Zn2Hg2SeTe3 (space group P3m1) / GGA-PBEsol / lowest q = 0 optical phonon frequency ν<sub>opt</sub> (minus sign if imaginary) 20.39 1/cm
CuCN (space group P6mm) / r2SCAN+D3(BJ) (remark: doubtful: it relaxed to a cell whose proportions differ from the given one's by over 8%) / lowest q = 0 optical phonon frequency ν<sub>opt</sub> (minus sign if imaginary) 199.3 1/cm
Hf<sub>3</sub>NbC<sub>2</sub>N<sub>2</sub> (space group P-6m2, hexagonal) / SevenNet-l3i5 (machine-learned potential) / lowest q = 0 optical phonon frequency ν<sub>opt</sub> (minus sign if imaginary) 87.07 1/cm
NaNbO<sub>3</sub> (space group P4mm, tetragonal) / GGA-PBEsol (remark: doubtful: two programs disagree under PBEsol) / lowest q = 0 optical phonon frequency ν<sub>opt</sub> (minus sign if imaginary) -49.75 1/cm
Li2O (space group Pnma), +2.4% biaxial strain in the (001) plane, other dimensions held / r2SCAN+D3(BJ)-ATM / lowest q = 0 optical phonon frequency ν<sub>opt</sub> (minus sign if imaginary) 159.2 1/cm / average electronic part of the relative permittivity 2.873 / static refractive index n(0) averaged over directions 1.695 [measured: unstrained Li2O (Fm-3m): electronic permittivity = 2.68 (infrared reflectivity); unstrained Li2O (cubic, Fm-3m): refractive index = 1.644 (at 589 nm, 298 K)]
Ni2In-type MnCoGe, +3% strain along the [11-20] axis, no transverse cell relaxation / r²SCAN / lowest q = 0 optical phonon frequency ν<sub>opt</sub> (minus sign if imaginary) -90.76 1/cm
AgF (space group P6<sub>3</sub>/mmc, hexagonal) / PBEsol+D3(BJ) (remark: doubtful: it relaxed to a cell whose proportions differ from the given one's by over 8%) / lowest q = 0 optical phonon frequency ν<sub>opt</sub> (minus sign if imaginary) 53.15 1/cm
Hg<sub>5</sub>S<sub>4</sub>Se (space group Cm, monoclinic) / GGA-PBEsol / lowest q = 0 optical phonon frequency ν<sub>opt</sub> (minus sign if imaginary) 21.80 1/cm